HfTiCN (space group C2/m, No. 12) | r²SCAN | mean bond length at the Hf site for 6-fold coordination: 2.254 Å
B27 TiSi | MS-B86bl | enthalpy of formation: -0.74 eV per atom [experiment: formation enthalpy = -145 kJ/mol (direct reaction calorimetry)]
SnCs2GeCl2Br4 (space group Cm, No. 8), 2:2 superlattice | GGA-PBEsol (remark: doubtful: differences from other cells or methods may come from unequal k-meshes, smearings or other settings) | reciprocal of the direction-averaged inverse hole effective mass: 0.099 m₀
L12 Rh3Ta | HISS | electronic density of states near the Fermi level (within about 0.4 eV): 0.317 states/eV per atom
cubic inverse perovskite Sr3SiO | r²SCAN | atomic volume: 25.5 Å³/atom [experiment: Sr3SiO (Pnma): volume = 25.54 Å³/atom (diffraction)]
CdZnCa2P2 (space group Cm, No. 8), 1:1 superlattice | HSE12 | optical absorption threshold at 10 per micron: 2.603 eV | R at 589 nm: 32.60 % | refractive index at 589 nm: 3.659 | extinction coefficient at 589 nm: 0.090 | refractive index at 193 nm: 1.119 | extinction coefficient at 193 nm: 2.037
TaNbAl6 (space group P4/nmm), 2 + 2 superlattice | HSE | atomic volume: 15.7 Å³/atom
Sc6Ru4FeCo (space group P4/mmm), 1 + 1 superlattice | GGA-PBEsol | atomic volume: 15.6 Å³/atom
PbAt2, 2D slab, two monolayers stacked with a 180° twist, astatine above astatine | HSE12 | theoretical band gap: 2.70 eV
AgCu (space group Cmmm) | r²SCAN (remark: doubtful: it includes the strain energy of another functional's geometry) | enthalpy of formation: 0.09 eV per atom
PbSnCa2AsP (space group P4mm, No. 99), 1:1 superlattice | LDA | atomic volume: 25.5 Å³/atom
GaHg3Sr4 (space group Pmm2, No. 25) | r²SCAN | enthalpy of formation: -0.51 eV per atom
Ta2S (space group P4/nmm) | rVV10 | theoretical band gap: 0.00 eV
PtGaTa6 (space group Pm-3, No. 200) | PET-OMAD-S (machine-learned potential) | Poisson's ratio (Voigt–Reuss–Hill average): 0.314 | vL (polycrystal): 4.327 km/s | transverse sound velocity vt of the polycrystalline aggregate: 2.254 km/s | elastic-constant Debye temperature TD: 292.9 K
Cr2FeGa (space group Immm) | r²SCAN | mass per unit volume: 8.367 g/cc | average distance from each atom to its closest neighbor: 2.419 Å | unit-cell parameter a: 2.878 Å | unit-cell parameter b: 3.884 Å | cell parameter along the c axis: 8.151 Å | mean bond length at the Ga site for 14-fold coordination: 2.621 Å
Sn2SrBaN4 (space group P2221, No. 17), 2:2 superlattice | r²SCAN | atomic volume: 17.8 Å³/atom